Calculated properties

Calculations on NbRuPtAl (P4mm) with LDA yield an atomic volume of 14.5 Å3/atom. Calculations on cubic AlRu$_{2}$Mo (Fm-3m) with r2SCAN yield an atomic volume of 14.0 Å3/atom. Calculations on α-NiS with r2SCAN yield an atomic volume of 13.2 Å3/atom. Measurements on NiS (P63/mmc) find a volume of 13.71 Å³/atom (300 K, diffraction). Calculations on cubic ordered Sr$_{0.75}$Ca$_{0.25}$S (Pm-3m) with PET-MAD-S 1.6 (machine-learned potential) yield an atomic volume of 26.6 Å3/atom. Calculations on L12 Pt$_{3}$Y with r2SCAN yield an atomic volume of 17.2 Å3/atom. In experiments on it, the volume is 16.93 Å³/atom (diffraction). With PBE+D3(BJ), we obtain for beta-ZrNCl (external pressure of 6 GPa) an atomic volume of 15.8 Å3/atom. In the lab, ZrNCl (R-3m) at ambient pressure shows a volume of 17.29 Å³/atom (diffraction). With optB88-vdW, we obtain for delta′-Al$_{3}$Li an atomic volume of 16.8 Å3/atom. Calculations on B1 TiC with AM05 yield an atomic volume of 9.9 Å3/atom. As measured, TiC (Fm-3m) has a volume of 10.13 Å³/atom (diffraction). With LDA, we obtain for zinc-blende GaAs (F-43m) (+1.2% [110] uniaxial strain) an atomic volume of 22.3 Å3/atom. Experiment gives unstrained GaAs (F-43m) a volume of 22.59 Å³/atom (diffraction). With LDA, we obtain for anti-CdCl2-type Cs$_{2}$O an atomic volume of 29.7 Å3/atom. Measurements on it find a volume of 33.10 Å³/atom (diffraction). With LDA, we obtain for TiAgAl2 (P4/mmm) an atomic volume of 15.3 Å3/atom. With AM05, we obtain for rhombohedral CaCAs$_{2}$ (R-3m) an atomic volume of 29.9 Å3/atom. Calculations on cubic NbTi$_{3}$H$_{8}$ (Pm-3m) with PBEsol yield an atomic volume of 7.2 Å3/atom. Calculations on wurtzite AlN (external pressure of 4 GPa) with PET-OMat-S (machine-learned potential) yield an atomic volume of 10.4 Å3/atom. In the lab, AlN (P63mc) at ambient pressure shows a volume of 10.43 Å³/atom (diffraction). With PBE, we obtain for trigonal AlTi (P-3m1) (m/n superlattice, m = 2, n = 2) an atomic volume of 16.9 Å3/atom. Calculations on orthorhombic Nb$_{2}$ZrHfN$_{4}$ (Cmmm) with r2SCAN yield an atomic volume of 11.3 Å3/atom. With r2SCAN+D4, we obtain for trigonal Zn$_{2}$CaSb$_{2}$ (P-3m1) (-0.5% isotropic strain within the (0001) plane) an atomic volume of 25.0 Å3/atom. In experiments on unstrained Zn2CaSb2 (P-3m1), the volume is 25.50 Å³/atom (diffraction). With GFN1-xTB (tight binding), we obtain for bcc Sn an atomic volume of 19.7 Å3/atom. Experimentally, Sn (I41/amd) has a volume of 27.06 Å³/atom (298 K, diffraction). Calculations on rhombohedral NbAlC$_{2}$ (R-3m) with r2SCAN yield an atomic volume of 10.5 Å3/atom. With PBEsol, we obtain for Ru3SiO8 (Immm) an atomic volume of 9.7 Å3/atom. With PET-OMat-S (machine-learned potential), we obtain for zinc-blende BP (F-43m) (+1.2% [111] uniaxial strain) an atomic volume of 11.9 Å3/atom. Measurements on unstrained BP (F-43m) find a volume of 11.77 Å³/atom (diffraction). Calculations on face-centered cubic Pd with r2SCAN yield an atomic volume of 15.0 Å3/atom. As measured, it has a volume of 14.75 Å³/atom (diffraction). Calculations on zinc-blende ZnS with PBE yield an atomic volume of 20.1 Å3/atom. Experimentally, it has a volume of 19.09 Å³/atom (diffraction). With vdW-DF-cx, we obtain for ZrPtSi (F-43m) an atomic volume of 18.9 Å3/atom. As measured, ZrPtSi (Pnma) has a volume of 16.17 Å³/atom (295 K, diffraction). With PET-OMAD-S (machine-learned potential), we obtain for Ca3MgGe2 (Pn-3m) an atomic volume of 28.2 Å3/atom. Calculations on zinc-blende CdS (F-43m) with revTPSS yield an atomic volume of 25.7 Å3/atom. In experiments on CdS (F-43m), the volume is 24.81 Å³/atom (diffraction). With r2SCAN, we obtain for tetragonal ordered Mg$_{0.5}$Hg$_{0.5}$S (P-4m2) (-2% isotropic strain within the (001) plane) an atomic volume of 24.0 Å3/atom. With PBEsol, we obtain for fluorite CaF$_{2}$ an atomic volume of 13.3 Å3/atom. When CaF2 (Fm-3m) is measured, the volume is 13.59 Å³/atom (diffraction). Calculations on cubic InP (F-43m) (+2.4% [110] uniaxial strain) with GFN1-xTB (tight binding) yield an atomic volume of 26.9 Å3/atom. In experiments on unstrained InP (F-43m), the volume is 25.03 Å³/atom (diffraction). With MACE-MPA-0 (machine-learned potential), we obtain for tetragonal In$_{2}$ScYN$_{4}$ (I-4m2) an atomic volume of 13.1 Å3/atom. Calculations on MgTe (F-43m) with r2SCAN yield an atomic volume of 33.7 Å3/atom. In the lab, MgTe (P63mc) shows a volume of 32.42 Å³/atom (diffraction). With rigid-ion Morse (force field), we obtain for tetragonal ordered Mg$_{0.5}$Zn$_{0.5}$O (P4/mmm) (+1.2% isotropic strain within the (001) plane) an atomic volume of 9.4 Å3/atom.